Simulation summary

When tetragonal Mg2ZnO3 [I4/mmm] (ε_[100] = -0.8%, uniaxial) is calculated with LDA (remark: without LO-TO splitting), the maximum zone-center phonon frequency (no LO-TO splitting) is 572 cm-1.

When hexagonal ScTlS2 [P6_3/mmc] is calculated with PBE (remark: without LO-TO splitting), the maximum zone-center phonon frequency (no LO-TO splitting) is 348 cm-1.

When GaAlN2 [R3m] is calculated with SevenNet-0 (machine-learned potential) (remark: without LO-TO splitting), the maximum zone-center phonon frequency (no LO-TO splitting) is 670 cm-1.

We ran r2SCAN on Ge3Si [C2/m] (remark: without LO-TO splitting) and found that its maximum zone-center phonon frequency (no LO-TO splitting) is 458 cm-1.

We ran revPBE on wurtzite indium(III) arsenide [P6_3mc] ((0001)-plane biaxial strain: -4.5%, cell clamped out of plane) (remark: without LO-TO splitting) and found that its maximum zone-center phonon frequency (no LO-TO splitting) is 223 cm-1. Experiment gives InAs (P63mc) a highest zone-centre phonon of 217.2 cm⁻¹ (nanostructure, 78 K, Raman scattering).

We ran PBE on C15 yttrium dialuminide ((001) in-plane biaxial strain of -0.5%) (remark: without LO-TO splitting) and found that its maximum zone-center phonon frequency (no LO-TO splitting) is 388 cm-1.

When rhombohedral PtCoCu2 [R3m] is calculated with EAM (force field) (remark: without LO-TO splitting), the maximum zone-center phonon frequency (no LO-TO splitting) is 273 cm-1.

We ran PET-OMAD-S (machine-learned potential) on monoclinic In3Ga2AlP6 [Cm] (remark: without LO-TO splitting) and found that its maximum zone-center phonon frequency (no LO-TO splitting) is 407 cm-1.

We ran PBEsol on monoclinic ordered Sc0.5Al0.5N [C2/m] (ε_[001] = -2%, uniaxial) (remark: without LO-TO splitting) and found that its maximum zone-center phonon frequency (no LO-TO splitting) is 727 cm-1.

We ran PBE on trigonal aluminium chloride (AlCl3) [P321] (remark: without LO-TO splitting) and found that its maximum zone-center phonon frequency (no LO-TO splitting) is 374 cm-1.

We ran PBE+D3(BJ) on WSTe [R3m] (+1% biaxial strain in the (0001) plane) (remark: without LO-TO splitting) and found that its maximum zone-center phonon frequency (no LO-TO splitting) is 388 cm-1.

We ran PET-MAD-S 1.6 (machine-learned potential) on tetragonal CoNiSi4 [P4/mmm] (remark: without LO-TO splitting) and found that its maximum zone-center phonon frequency (no LO-TO splitting) is 402 cm-1.

We ran PBE+D3(BJ) on berndtite (tin(IV) sulfide) [P-3m1] (shear strain of +1.5% between the [11-20] and [0001] directions) (remark: without LO-TO splitting) and found that its maximum zone-center phonon frequency (no LO-TO splitting) is 333 cm-1. Experimentally, unstrained SnS2 (P-3m1) has a highest zone-centre phonon of 339 cm⁻¹ (single crystal, room-temperature far-infrared reflectivity).

We ran CHGNet 0.3.0 (machine-learned potential) on hexagonal PrHg2 [P6/mmm] (remark: not the ground state; without LO-TO splitting) and found that its maximum zone-center phonon frequency (no LO-TO splitting) is 95 cm-1.

We ran LDA on NiSi2 [Fm-3m] (remark: without LO-TO splitting) and found that its maximum zone-center phonon frequency (no LO-TO splitting) is 333 cm-1.

When Ba2CaSn3O9 [Cmmm] is calculated with rigid-ion Morse (force field) (remark: without LO-TO splitting), the maximum zone-center phonon frequency (no LO-TO splitting) is 786 cm-1.

When cubic SnSrFeBiO6 [F-43m] is calculated with CHGNet 0.3.0 (machine-learned potential) (remark: not the ground state; without LO-TO splitting), the maximum zone-center phonon frequency (no LO-TO splitting) is 678 cm-1.

We ran PBEsol on orthorhombic YSc4GaN6 [Cmmm] (remark: without LO-TO splitting) and found that its maximum zone-center phonon frequency (no LO-TO splitting) is 601 cm-1.

We ran PBE on a sheet of GST124 (GeSb2Te4) (remark: without LO-TO splitting) and found that its maximum zone-center phonon frequency (no LO-TO splitting) is 183 cm-1.

When In4PAs2Sb [Amm2] is calculated with PET-OMat-S (machine-learned potential) (remark: without LO-TO splitting), the maximum zone-center phonon frequency (no LO-TO splitting) is 271 cm-1.

We ran GFN1-xTB (tight binding) on rock salt titanium mononitride [Fm-3m] (+2% [001] uniaxial strain, lateral dimensions fixed) (remark: without LO-TO splitting) and found that its maximum zone-center phonon frequency (no LO-TO splitting) is 281 cm-1.

We ran PBE on orthorhombic Li2PdSe2 [Immm] (remark: without LO-TO splitting) and found that its maximum zone-center phonon frequency (no LO-TO splitting) is 411 cm-1.

When CdHgSTe [P3m1] (+1.6% biaxial strain in the (0001) plane) is calculated with PBE (remark: without LO-TO splitting), the maximum zone-center phonon frequency (no LO-TO splitting) is 239 cm-1.

We ran GFN1-xTB (tight binding) on orthorhombic SnSi2Ge3 [Imm2] (remark: without LO-TO splitting) and found that its maximum zone-center phonon frequency (no LO-TO splitting) is 352 cm-1.